compound; symmetry; case; theory; remark; result; measured
monoclinic Na2Ag3Cl5; C2/m; (0 1 0) surface, t_film = 3.9 Å; HSEsol; -; electron affinity 2.5 eV; -
orthorhombic LaNi2Si2; Fmmm; -; GGA-PBEsol; doubtful; density of states within about 0.4 eV of the Fermi level 0.716 states/eV per atom; -
wurtzite cadmium monosulfide; -; (11-20) surface, t_film = 10.3 Å; GGA-PBEsol; -; electron affinity 4.3 eV; CdS (P63mc): electron affinity 4.5 eV (n-type)
monoclinic HfTiO4 (hafnium titanate); C2; (1 0 0) surface, t_film = 9.7 Å; HSEsol; -; ionization energy 8.8 eV; -
2H-moly disulfide; -; neutral antisite molybdenum on the sulfur sublattice (MoS), 24 atoms/cell; r2SCAN+rVV10; -; "calculated widest gap near the Fermi level 0.229 eV; calculated gap between filled and empty levels 0.229 eV"; -
cubic CsRbNiF6; F-43m; barium replacing rubidium (BaRb), 1-in-4 replacement; GGA-PBE; -; "net spin moment of the cell 1 μB; largest spin moment on one atom 0.201 μB"; -
orthorhombic nickel monosilicide; Pnma; -; r²SCAN; -; density of states at the Fermi level 0.247 states/eV per atom; -
cubic barium zirconium oxide; Pm-3m; neutral barium vacancy (VBa), 40 atoms/cell; GGA-PBEsol; doubtful: the moment doesn't fit the electron count, so bands are partly filled on this k-mesh; "calculated widest gap near the Fermi level 3.399 eV; calculated gap between filled and empty levels 0.000 eV"; undoped BaZrO3 (perovskite, Pm-3m): band gap 5.0 eV (powder, optical spectroscopy)
HfZrO4; Pc; -; GGA-PBE; -; shortest distance between two atoms 2.042 Å; -
monoclinic ZrSnN2Cl2; C2/m; isolated sheet, N = 2 layers; optB88-vdW; -; cleavage energy 0.3 J/m²; -
stannite Cu2MnSnS4; I-42m; -; GGA-PBEsol; -; "density of states within about 0.4 eV of the Fermi level 0.199 states/eV per atom; spin polarisation near the Fermi level 26.94 %; largest spin moment on one atom 3.764 μB"; ordered moment 4.28 μB (single crystal, for Mn, 2 K, single-crystal neutron diffraction)
orthorhombic KO3Cl; Pnma; (1 0 0) surface, t_film = 6.9 Å; GGA-PBEsol; -; calculated smallest direct gap 5.653 eV; bulk KO3Cl (P21/m): band gap 8.0 eV (reflection and photoemission yield spectra)